Calculated properties

When the (100) face of zirconium oxide (ZrO2) (C2/m, monoclinic) (12.6-Å-thick slab) is calculated with LDA, the calculated band gap Eg is 4.14 eV. In the lab, ZrO2 (phase not stated) shows a band gap of 5.8 eV (gate oxide).
When the (11-20) face of lithium bismuthate (LiBiO3) (R-3c, rhombohedral) (8.1-Å-thick slab) is calculated with MACE-MPA-0 (machine-learned potential), the surface formation energy is 0.85 J m-2.
When Sn3Te2 (P21/m) is calculated with MACE-MPA-0 (machine-learned potential), the shear modulus (VRH average) is 8.45 GPa and the isotropic Young's modulus in the Voigt–Reuss–Hill (VRH) scheme is 23.25 GPa.
When ordered Al0.75In0.25 (Pm-3m, cubic) is calculated with PBE, the electronic DOS in a window of about ±0.4 eV centered on the Fermi energy is 0.451 states/eV per atom and the mixing enthalpy (reference states: Al and In, both in space group Fm-3m) is 157.1 meV atom⁻¹.
We ran r2SCAN on the B2 BeNi (110) surface (7.3-Å-thick slab) and found that its surface formation energy is 2.57 J m-2.
When Hf2TiCo3Ge2Si (Pm, monoclinic) is calculated with PBE, the electronic DOS in a window of about ±0.4 eV centered on the Fermi energy is 0.660 states/eV per atom and the spin polarization near EF is 4.14 %.
We ran PBE on a neutral tantalum-on-scandium antisite defect (Ta_Sc) in scandium tantalate (ScTaO4) (I4_1md, tetragonal) (36 atoms/cell) and found that its mean outward displacement of first-shell atoms from the defect site is -0.076 Å and its largest displacement of a host atom is 0.106 Å.
When an indium atom occupying a molybdenum lattice site (In_Mo) in TiMoN2 (P6_3/mmc, hexagonal) (site fraction 1/8) is calculated with r2SCAN+SOC, the electronic DOS in a window of about ±0.4 eV centered on the Fermi energy is 0.518 states/eV per atom.
When monoclinic potassium chromium trifluoride is calculated with LDA (remark: doubtful: it includes the strain energy of another functional's geometry), the formation enthalpy is -2.61 eV per atom.
When diamond-cubic Ge (Fd-3m) is calculated with LAK, the average volume per atom is 24.3 Å^3/atom. In the lab, Ge (Fd-3m) shows a volume of 22.63 Å³/atom (298 K, diffraction).
When the (11-20) surface of InAu2Bi (P-6m2) (4.4 Å film) is calculated with PBE (remark: doubtful), the electronic DOS in a window of about ±0.2 eV centered on the Fermi energy is 0.688 states/eV per atom.
When Sr2HfSnO6 (C2/m) is calculated with MACE-MPA-0 (machine-learned potential), the shear modulus (VRH average) is 80.95 GPa, the isotropic Young's modulus in the Voigt–Reuss–Hill (VRH) scheme is 205.8 GPa and the isotropic Poisson ratio (VRH) is 0.271.
We ran PBE on an oxygen atom occupying a nitrogen lattice site (O_N) in HfWN2 (P-6m2, hexagonal) (site fraction 1/18) and found that its electronic DOS in a window of about ±0.4 eV centered on the Fermi energy is 0.399 states/eV per atom.
When a neutral copper vacancy defect (Vac_Cu) in CuGaGe2O6 (R3, rhombohedral) (40 atoms/cell) is calculated with LDA, the electronic DOS in a window of about ±0.4 eV centered on the Fermi energy is 0.180 states/eV per atom.
We ran r2SCAN+D3(BJ) on yttrium monochloride (YCl) (R-3m, rhombohedral) and found that its a-axis length is 3.733 Å, its cell length c is 27.80 Å, its ρ is 3.692 g/cm^3, its ⟨dNN⟩ is 2.761 Å and its average interlayer spacing is 9.266 Å.
We ran r2SCAN on the TiCrC2 (11-20) surface (R-3m, rhombohedral) (4.4-Å-thick slab) (remark: doubtful) and found that its vacuum work function is 4.28 eV.
We ran r2SCAN on a strontium atom occupying a lanthanum lattice site (Sr_La) in LaY3Se4 (Pm-3m, cubic) (x_Sr = 25%) and found that its electronic DOS in a window of about ±0.4 eV centered on the Fermi energy is 0.501 states/eV per atom.
We ran PBEsol on a neutral selenium-on-tellurium antisite defect (Se_Te) (site 2 of 8) in a sheet of Bi5SbSeTe8 (30 atoms/cell) (remark: doubtful: the reference from which the result counts may be unsound) and found that its electron affinity is 4.69 eV.
We ran PBE on the LiZrTa (10-10) surface (P6_3/mmc, hexagonal) (4.1-Å-thick slab) and found that its vacuum work function is 3.04 eV.
We ran RPBE on the VCoSi (100) surface (Pnma, orthorhombic) (11.8-Å-thick slab) and found that its vacuum work function is 4.56 eV.
When the Laves phase Mg2Cu3Si (10-10) surface (8.6-Å-thick slab) is calculated with PBEsol, the vacuum work function is 3.98 eV.
When ordered Hf0.5Zr0.5O2 (P2_1/c, monoclinic) is calculated with PET-OMat-S (machine-learned potential), the average volume per atom is 12.9 Å^3/atom.
When the 15R-zinc(II) sulfide (11-20) surface (7.7-Å-thick slab) is calculated with LDA (remark: doubtful: it includes the strain energy of another functional's geometry), the surface formation energy is 0.61 J m-2.
When the (11-20) surface of B2PSb (P3m1) (8.7 Å film) is calculated with r2SCAN (remark: doubtful: it includes the strain energy of another functional's geometry), the surface formation energy is 0.88 J m-2.